Ca2VO3 (space group C2/m) by r2SCAN+U -> largest atomic moment 2.25 μB, magnetisation 0.00 T, lead of parallel spins over the best other order -89 meV per magnetic atom
tetragonal HoMn2Al2C (space group #123) by DFT (r2SCAN) (remark: 4f moments left out) -> largest atomic moment 1.45 μB, magnetisation 0.00 T, size of the spin polarisation at Fermi level 0.00 %, lead of parallel spins over the best other order -12 meV per magnetic atom
LuMoO4 (space group C2/c) by DFT (r2SCAN) -> largest atomic moment 0.46 μB, magnetisation 0.00 T, lead of parallel spins over the best other order -2 meV per magnetic atom
rhombohedral Sr2CoTeO6 (space group #148) by r2SCAN+U -> largest atomic moment 2.61 μB, magnetisation 0.00 T, lead of parallel spins over the best other order -15 meV per magnetic atom [lab value: Sr2CoTeO6 (P21/c): ordered moment = 2.15 μB (for Co, at 2.9 K, by neutron diffraction, on a powder)]
8H hexagonal perovskite Ba2CrTaO6 by DFT (r2SCAN) -> largest atomic moment 2.29 μB, magnetisation 0.00 T, lead of parallel spins over the best other order -77 meV per magnetic atom
triclinic MgTa4VO12 (space group #1) by r2SCAN+U -> largest atomic moment 2.11 μB, magnetisation 0.00 T, lead of parallel spins over the best other order -4 meV per magnetic atom
hexagonal Ni6ZnSn (space group #187) by DFT (r2SCAN) (remark: the magnetic order is undecided) -> largest atomic moment 0.42 μB, magnetisation 0.00 T, size of the spin polarisation at Fermi level 0.00 %, lead of parallel spins over the best other order -3 meV per magnetic atom
NiVTe2 (space group Pmna) by DFT (r2SCAN) -> largest atomic moment 1.77 μB, magnetisation 0.00 T, size of the spin polarisation at Fermi level 0.00 %, lead of parallel spins over the best other order -47 meV per magnetic atom
tetragonal BaNiS2 (space group #129) by r2SCAN+rVV10 -> largest atomic moment 1.01 μB, magnetisation 0.00 T, size of the spin polarisation at Fermi level 0.00 %, lead of parallel spins over the best other order -52 meV per magnetic atom
monoclinic La4Ti5Si4O22 (space group #12) by hybrid DFT (HSE06) (remark: the magnetic order is undecided) -> largest atomic moment 0.69 μB, magnetisation 0.05 T
monoclinic Fe8Ga2Si (space group #12) by DFT (r2SCAN) -> largest atomic moment 2.70 μB, magnetisation 1.78 T, size of the spin polarisation at Fermi level 39 %, lead of parallel spins over the best other order 52 meV per magnetic atom
rhombohedral NaBa3RuO6 (space group #167) by DFT (r2SCAN) -> largest atomic moment 1.59 μB, magnetisation 0.00 T, lead of parallel spins over the best other order -15 meV per magnetic atom